Compound; Space group; Case; Method; Remark; Result; experimental value
Sr2HfTiO6; P4/mmm, No. 123; under 3 GPa; revPBE; -; volume 13.2 Å³ per atom; -
CuBiO2; P3m1; at 8 GPa; GW (G0W0@PBE); -; calculated band gap 1.49 eV; -
PdCuNiSn; Pmm2, No. 25; -; PBEsol; -; volume 14.0 Å³ per atom; -
NiAl2; Immm, No. 71; -; r2SCAN; without LO-TO splitting; highest zone-center phonon frequency 456 cm⁻¹; -
LiBe2SiGe; P4/nmm; -; PBEsol; doubtful; density of states within about 0.2 eV of the Fermi level 0.203 states/eV per atom; -
NaAgClBr; R3m, No. 160; -; PBEsol; without LO-TO splitting; highest zone-center phonon frequency 168 cm⁻¹; -
LaCoMnSi2; I-4m2, No. 119; -; SevenNet-0 (machine-learned potential); -; "shear modulus (Hill average) 39.46 GPa; Young's modulus (Hill average) 104.9 GPa; elastic constant C11 175.7 GPa; elastic constant C12 85.69 GPa; elastic constant C13 85.28 GPa; elastic constant C33 101.6 GPa"; -
SnGe4S5; I4/mmm, No. 139; -; MACE-MPA-0 (machine-learned potential); -; formation energy -0.24 eV per atom; -
In4Te5O; Cm; -; PBEsol; -; lowest optical phonon at the zone centre (negative if imaginary) 15.17 cm⁻¹; -
SnSiGe2; Pmm2; -2% biaxial strain in the (010) plane; r2SCAN; -; "lattice constant a 4.042 Å; lattice constant b 4.187 Å; lattice constant c 17.19 Å; density 5.003 g/cm³; mean distance to the nearest neighbour 2.477 Å; shortest distance from Sn to its first shell of neighbours 2.544 Å"; -
BiAsPI; P3m1, No. 156; under 1 GPa; PBEsol; -; density of states within about 0.4 eV of the Fermi level 0.365 states/eV per atom; -
Cd2SSe; P3m1; -; r2SCAN; -; "lattice constant a 4.254 Å; lattice constant c 13.86 Å; density 5.134 g/cm³; mean distance to the nearest neighbour 2.585 Å"; -
lithium niobate-type TiFeO3; -; ε_biax = +1.5% in the (0001) plane; PBEsol; -; calculated band gap 0.00 eV; -
Cs2Sn2Br3I3; Pmmm; +1.5% biaxial strain in the (001) plane, other dimensions held; LDA; doubtful: the gap is so narrow that the bands may be crossed or inverted; calculated smallest direct gap 0.084 eV; unstrained Cs2Sn2Br3I3 (alloy, Pm-3m): band gap = 1.56 eV (diffuse reflectance)
B4 magnesium monoxide; -; shear strain of +3% between the [11-20] and [1-100] directions; HSE06@PBE; -; calculated band gap 5.07 eV; unstrained MgO (Fm-3m): band gap = 7.8 eV
MnS; R-3m; -0.75% biaxial strain in the (0001) plane; PBE; -; "highest zone-centre vibration of the computed cell 285.7 cm⁻¹; largest spin moment on one atom 4.133 μB; energy relative to the unstrained cell 0.935 meV/atom; mean in-plane stress, positive in tension -1.059 GPa"; unstrained MnS (Fm-3m): ordered moment = 4.54 μB (powder, for Mn, 4.2 K, neutron diffraction)